| Crystal | Symmetry | Case | measured | Method | Mean atomic volume [Å³/atom] |
|---|---|---|---|---|---|
| B1 ScS | - | +1.2% [110] uniaxial strain | unstrained ScS (Fm-3m): volume 17.23 Å³/atom (diffraction) | GGA-PBEsol | 17.2 |
| Rh2PdAuNi4Ge4 | I4mm, tetragonal | (001) biaxial strain, ε = +0.8% | - | HSEsol | 13.0 |
| KAgZn3O4 | Cm | +0.8% biaxial strain in the (010) plane | - | MACE-MPA-0 (machine-learned potential) | 14.4 |
| HfCo3B | Pm-3m, cubic | - | - | MACE-MPA-0 (machine-learned potential) | 11.5 |
| PtSn4 | Ccce, orthorhombic | - | volume 23.39 Å³/atom (diffraction) | N12 | 23.3 |
| VSiO2 | R-3m, rhombohedral | - | - | r2SCAN+rVV10 | 9.6 |
| CdPtSn2O6 | Cmmm, orthorhombic | +1.5% [001] uniaxial strain | - | HSE | 12.6 |
| LaIn2Ge2 | P-3m1 | - | - | optB88-vdW | 26.8 |
| Pb2Zn3Se4Te | R3m | - | - | SevenNet-0 (machine-learned potential) | 29.7 |
| ZnCo3Al2 | P4/mmm, tetragonal | - | - | SCAN | 11.2 |
| RbKSb2S4 | C2 | +0.8% biaxial strain in the (001) plane | - | r²SCAN | 32.0 |
| Ag3AuSe2 | R32, rhombohedral | - | Ag3AuSe2 (I4132): volume 20.52 Å³/atom (diffraction) | PET-OMAD-S+D3(BJ) (machine-learned potential) | 23.6 |